| Formula | Symmetry | measured | Functional | Result |
|---|---|---|---|---|
| potassium copper niobium selenide KCu2NbSe4 | Ama2, No. 40 | - | DFT-HSE06 | calculated min. direct gap 2.29 eV |
| GeS | Cmcm, No. 63 | GeS (Pnma): smallest direct gap = 1.59 eV (single crystal, 295 K, photoreflectance) | DFT-HSE06 | calculated min. direct gap 1.47 eV |
| barium bismuth oxide Ba5Bi3O | I4/mcm, No. 140 | - | DFT-HSE06 | calculated min. direct gap 0.45 eV |
| copper magnesium tin telluride Cu2MgSnTe4 | I-42m, No. 121 | - | DFT-HSE06 | calculated min. direct gap 0.99 eV; ρ_calc 5.36 g/cm³; E_compound − E_competing phases 1 meV atom⁻¹ |
| zinc-blende CdSe | F-43m | band gap = 1.7 eV (sphalerite, 300 K, direct) | DFT-HSE06 | calculated min. direct gap 1.52 eV |
| trirutile ZnSb2O6 | - | band gap = 3.35 eV (powder, UV-vis diffuse reflectance), density = 6.635 g/cm³ (ordoñezite) | DFT-HSE06 | calculated min. direct gap 2.85 eV; calculated fundamental gap including spin–orbit effects 2.86 eV; ρ_calc 6.62 g/cm³; E_compound − E_competing phases -117 meV atom⁻¹ |
| LiAsF6·H2O | Imma, No. 74 | - | DFT-HSE06 | calculated min. direct gap 7.08 eV |
| wollastonite (CaSiO3) | P-1, No. 2 | - | DFT-HSE06 | calculated min. direct gap 6.82 eV |
| Ca2ZrTiGe2O10 | P-1, No. 2 | - | DFT-HSE06 | calculated min. direct gap 5.08 eV; calculated fundamental gap including spin–orbit effects 4.93 eV |
| scandium selenide Sc2Se3 | Fddd, No. 70 | band gap = 2.13 eV | r2SCAN+rVV10 | calculated min. direct gap 0.91 eV |
| potassium magnesium sulfide K2Mg3S4 | P2/c, No. 13 | - | DFT-HSE06 | calculated min. direct gap 4.28 eV |
| Cu2MgSiTe4 | I-42m | - | r2SCAN+rVV10 | calculated min. direct gap 1.10 eV |
| sodium lanthanum tantalum oxide NaLa2TaO6 | P2_1/c, No. 14 | - | DFT-HSE06 | calculated min. direct gap 5.91 eV; ρ_calc 6.89 g/cm³; E_compound − E_competing phases -2 meV atom⁻¹ |
| calcium lanthanum sulfide CaLa2S4 | I-42d, No. 122 | CaLa2S4 (Th3P4 type, I-43d): band gap = 2.7 eV (powder) | DFT-r2SCAN | calculated min. direct gap 2.59 eV |
| ThSiO4 | I41/amd | - | r2SCAN+rVV10 | calculated min. direct gap 5.69 eV |
| sodium indium oxide Na3InO3 | P2_1/c, No. 14 | - | DFT-HSE06 | calculated min. direct gap 3.13 eV |